Computed values

ScHfInN (P-6m2) / r2SCAN meta-GGA / bulk modulus: 130 GPa
CdI2-type SiS2 (P-3m1) / r2SCAN+D4 / bulk modulus: 45 GPa
ErMn4Fe2Sn6 (Cmm2) / r2SCAN meta-GGA / bulk modulus: 77 GPa
SnGeTe2 (P63mc) / r2SCAN+rVV10 / bulk modulus: 30 GPa
rhombohedral LaAlO3 (R-3c) / r2SCAN meta-GGA / bulk modulus: 201 GPa [lab value: bulk modulus = 190 GPa]
ScMoReC3 (P63mc) / r2SCAN meta-GGA / bulk modulus: 308 GPa
ZnCN2 (I-4m2) / r2SCAN+rVV10 / bulk modulus: 94 GPa
Li4SiB2 (P-6m2) / r2SCAN meta-GGA / bulk modulus: 33 GPa